Simulation summary

HSE06 run on In2Ga2AsSb3 in P3m1, (11-20) surface, 4.4 Å film finished: computed minimum direct band gap = 2.057 eV
HSE06 run on (101̄1) ilmenite-type CaSnO₃ surface, film 18.2 angstroms in thickness finished: computed minimum direct band gap = 3.844 eV
PBEsol run on (112̄0) AlBAs₂ surface in R3m, film 3.7 angstroms in thickness finished: computed minimum direct band gap = 1.149 eV
WC run on BeCdZnTe3 in P3m1, (11-20) surface, 4.3 Å film finished: computed minimum direct band gap = 2.425 eV
rVV10 run on BiSbSe₃ in Pmn2₁ finished: computed minimum direct band gap = 0.780 eV
TASK run on (0 1 0) BeZnSe₂ surface in Pmc2₁, film 6.6 angstroms in thickness finished: computed minimum direct band gap = 3.980 eV
HSE06 run on (0 0 1) KTiPSe₅ surface in C2/m, film 13.1 angstroms in thickness finished: computed minimum direct band gap = 1.963 eV
sX-LDA run on ZrPtSSe₃ in Cm finished: computed minimum direct band gap = 0.940 eV
r2SCAN run on BaZrN₂ in P4/nmm finished: computed minimum direct band gap = 1.457 eV [experimental value: smallest direct gap = 1.99 eV (298 K, diffuse reflectance)]
HSE06 run on (0 1 0) CuCd₂GaS₄ surface in Cm, film 3.9 angstroms in thickness finished: computed minimum direct band gap = 2.675 eV
r²SCAN+D3(BJ)-ATM run on (0 1 0) Na₂PtS₂ surface in Immm, film 6.6 angstroms in thickness finished: computed minimum direct band gap = 2.101 eV
PBEsol+SOC run on Ba₂CdB₂O₆, film, in (100) orientation,, ca. 8 Å thick, outermost barium exchanged for lead finished: computed minimum direct band gap = 2.645 eV